1. Be-Au compound BeAu in No. 221: PBEsol density of states within about 0.2 eV of the Fermi level 0.233 states/eV per atom, mean Fermi velocity 13.18 10⁵ m/s, shear modulus (Hill average) 53.76 GPa, Young's modulus (Hill average) 145.7 GPa, elastic constant C11 219.3 GPa, elastic constant C12 141.8 GPa
2. rock-salt HfC in Fm-3m: PBEsol density of states within about 0.2 eV of the Fermi level 0.144 states/eV per atom, shear modulus (Hill average) 194.8 GPa, Young's modulus (Hill average) 466.0 GPa, elastic constant C11 556.2 GPa, elastic constant C12 105.0 GPa, elastic constant C44 176.7 GPa; vs experimental value: shear modulus = 179 GPa (rock salt), Young's modulus = 424 GPa (rock salt), C11 = 500 GPa (B1 NaCl, 298 K), C12 = 114 GPa (B1 NaCl, 298 K), C44 = 180 GPa (B1 NaCl, 298 K)
3. L12 ZrIr3 in No. 221, +1.5% (001) biaxial strain: LDA density of states within about 0.2 eV of the Fermi level 0.667 states/eV per atom, mean Fermi velocity 5.379 10⁵ m/s, energy relative to the unstrained cell 8.919 meV/atom, mean in-plane stress, positive in tension 6.336 GPa
4. CaGaSnH in P3m1, on the lattice of CaGaGeH: TPSS density of states within about 0.2 eV of the Fermi level 0.023 states/eV per atom
5. hexagonal WC in P-6m2, at 7.5 GPa: LDA density of states within about 0.2 eV of the Fermi level 0.147 states/eV per atom, Drude plasma energy (mean over directions) 3.508 eV, Drude plasma energy (in the basal plane) 3.569 eV, Drude plasma energy (along c) 3.383 eV, resistivity times mean free path, ρλ (mean over directions) 23.15 10⁻¹⁶ Ω m², resistivity times mean free path, ρλ (in the basal plane) 21.86 10⁻¹⁶ Ω m²
6. TiTaCN in No. 123, cell parameters taken from HfTaCN: LDA density of states within about 0.2 eV of the Fermi level 0.396 states/eV per atom, mean Fermi velocity 7.136 10⁵ m/s
7. Y-Pt compound YPt5 in No. 191: revPBE density of states within about 0.2 eV of the Fermi level 0.759 states/eV per atom
8. Ti in Fm-3m, at 8 GPa: PBEsol density of states within about 0.2 eV of the Fermi level 1.524 states/eV per atom, mean Fermi velocity 3.859 10⁵ m/s, Drude plasma energy (mean over directions) 6.474 eV, resistivity times mean free path, ρλ (mean over directions) 4.921 10⁻¹⁶ Ω m²; vs experimental value: Ti (P63/mmc) at ambient pressure: plasma energy = 2.52 eV (Drude fit by eye to infrared optical constants)
9. B20 PtAl in No. 198: PBE density of states within about 0.2 eV of the Fermi level 0.184 states/eV per atom
10. NiAs-type TiAs: r²SCAN density of states within about 0.2 eV of the Fermi level 0.763 states/eV per atom, mean Fermi velocity 3.138 10⁵ m/s
11. bcc K, -2.4% (110) biaxial strain, out-of-plane dimension fixed: PBE density of states within about 0.2 eV of the Fermi level 0.653 states/eV per atom, mean Fermi velocity 8.935 10⁵ m/s, Drude plasma energy (mean over directions) 4.672 eV, resistivity times mean free path, ρλ (mean over directions) 19.78 10⁻¹⁶ Ω m², energy relative to the unstrained cell 3.776 meV/atom, mean in-plane stress, positive in tension -0.421 GPa; vs experimental value: unstrained K (Im-3m): plasma energy = 3.94 eV (from optical plasma edge, core polarisation neglected)
12. CsCl-type LiAg in Pm-3m: WC density of states within about 0.2 eV of the Fermi level 0.287 states/eV per atom
13. fcc Pd, -3% (001) biaxial strain: PBEsol density of states within about 0.2 eV of the Fermi level 2.014 states/eV per atom, mean Fermi velocity 3.114 10⁵ m/s, Drude plasma energy (mean over directions) 7.694 eV, Drude plasma energy (in the basal plane) 7.786 eV, Drude plasma energy (along c) 7.505 eV, resistivity times mean free path, ρλ (mean over directions) 3.922 10⁻¹⁶ Ω m²; vs experimental value: unstrained Pd (Fm-3m): plasma energy = 5.46 eV (Drude fit by eye to infrared optical constants), plasma energy = 5.67 eV (from infrared Drude fit, optical), plasma energy = 6.5 eV (crystalline, Drude range up to 0.16 eV, damping 0.16 eV, optical)
14. Ni-Cu compound NiCu in No. 166, cell parameters taken from PtCu: LDA (remark: doubtful) density of states within about 0.2 eV of the Fermi level 1.086 states/eV per atom, spin polarisation near the Fermi level -47.01 %
15. TaMo2CN2 in No. 156: PBE density of states within about 0.2 eV of the Fermi level 0.328 states/eV per atom
16. B2 CoAl, +1.5% (111) biaxial strain: BLYP density of states within about 0.2 eV of the Fermi level 0.503 states/eV per atom, mean Fermi velocity 2.911 10⁵ m/s, Drude plasma energy (mean over directions) 3.933 eV, Drude plasma energy (in the basal plane) 3.932 eV, Drude plasma energy (along c) 3.935 eV, resistivity times mean free path, ρλ (mean over directions) 17.03 10⁻¹⁶ Ω m²
17. Ta-Al compound TaAl2 in No. 191: PBE density of states within about 0.2 eV of the Fermi level 0.658 states/eV per atom, mean Fermi velocity 3.959 10⁵ m/s
18. La-Ru-Ga compound LaRuGa in No. 129, cell parameters taken from LaRuSi: PBE density of states within about 0.2 eV of the Fermi level 0.869 states/eV per atom
19. Mo in Im-3m, +3% shear strain between [110] and [001]: PW91 density of states within about 0.2 eV of the Fermi level 0.620 states/eV per atom, mean Fermi velocity 8.111 10⁵ m/s, Drude plasma energy (mean over directions) 8.936 eV, resistivity times mean free path, ρλ (mean over directions) 5.734 10⁻¹⁶ Ω m²; vs experimental value: Mo (Im-3m): product of resistivity and mean free path = 6.2 10⁻¹⁶ Ω m² (film, 295 K, by Fuchs' model, Fuchs-Sondheimer fit of resistivity against thickness); unstrained Mo (Im-3m): plasma energy = 5.78 eV (from infrared Drude fit, optical)
20. Ti2CN in No. 166: PBEsol density of states within about 0.2 eV of the Fermi level 0.323 states/eV per atom, mean Fermi velocity 6.118 10⁵ m/s, Drude plasma energy (mean over directions) 6.246 eV, Drude plasma energy (in the basal plane) 6.297 eV, Drude plasma energy (along c) 6.141 eV, resistivity times mean free path, ρλ (mean over directions) 8.600 10⁻¹⁶ Ω m²
21. RuGe2 in I4/mmm: PBE density of states within about 0.2 eV of the Fermi level 0.912 states/eV per atom, mean Fermi velocity 3.801 10⁵ m/s, spin polarisation near the Fermi level -22.99 %, largest spin moment on one atom 0.234 μB
22. InGaAsSb in No. 99: optB88-vdW density of states within about 0.2 eV of the Fermi level 0.386 states/eV per atom, mean Fermi velocity 7.562 10⁵ m/s
23. Ti3AlB in Pm-3m, on the lattice of Ti3AlC: TPSS density of states within about 0.2 eV of the Fermi level 0.550 states/eV per atom
24. fluorite-type PtGa2, cell parameters taken from AuGa2: PBEsol density of states within about 0.2 eV of the Fermi level 0.456 states/eV per atom, mean Fermi velocity 9.032 10⁵ m/s, Drude plasma energy (mean over directions) 7.632 eV, resistivity times mean free path, ρλ (mean over directions) 8.404 10⁻¹⁶ Ω m²
25. PtSnO2 (platinum tin oxide) in No. 166, cell parameters taken from PtCoO2: PBEsol density of states within about 0.2 eV of the Fermi level 0.342 states/eV per atom, mean Fermi velocity 4.987 10⁵ m/s
26. CdGeN2 in No. 160, cell parameters taken from ZnGeN2: rSCAN density of states within about 0.2 eV of the Fermi level 0.079 states/eV per atom
27. TiTa2NbGe4 (titanium tantalum niobium germanide) in No. 119: PBE density of states within about 0.2 eV of the Fermi level 0.664 states/eV per atom
28. Ca-Au-Bi compound CaAuBi in No. 216: r2SCAN+D3(BJ) density of states within about 0.2 eV of the Fermi level 0.093 states/eV per atom
29. MgSb2 (magnesium antimonide) in No. 140: PBEsol density of states within about 0.2 eV of the Fermi level 0.446 states/eV per atom, Drude plasma energy (mean over directions) 5.940 eV, Drude plasma energy (in the basal plane) 5.211 eV, Drude plasma energy (along c) 7.178 eV, resistivity times mean free path, ρλ (mean over directions) 13.17 10⁻¹⁶ Ω m², resistivity times mean free path, ρλ (in the basal plane) 16.59 10⁻¹⁶ Ω m²
30. hcp Sc in P63/mmc, at 4.5 GPa: r²SCAN density of states within about 0.2 eV of the Fermi level 1.788 states/eV per atom, mean Fermi velocity 2.548 10⁵ m/s, Drude plasma energy (mean over directions) 4.051 eV, Drude plasma energy (in the basal plane) 3.268 eV, Drude plasma energy (along c) 5.279 eV, resistivity times mean free path, ρλ (mean over directions) 8.703 10⁻¹⁶ Ω m²
31. Hf2CO in No. 160: PBEsol density of states within about 0.2 eV of the Fermi level 0.393 states/eV per atom, Drude plasma energy (mean over directions) 3.787 eV, Drude plasma energy (in the basal plane) 3.669 eV, Drude plasma energy (along c) 4.014 eV, resistivity times mean free path, ρλ (mean over directions) 16.79 10⁻¹⁶ Ω m², resistivity times mean free path, ρλ (in the basal plane) 18.59 10⁻¹⁶ Ω m²
32. beta-LiAl: revPBE density of states within about 0.2 eV of the Fermi level 0.172 states/eV per atom, mean Fermi velocity 5.467 10⁵ m/s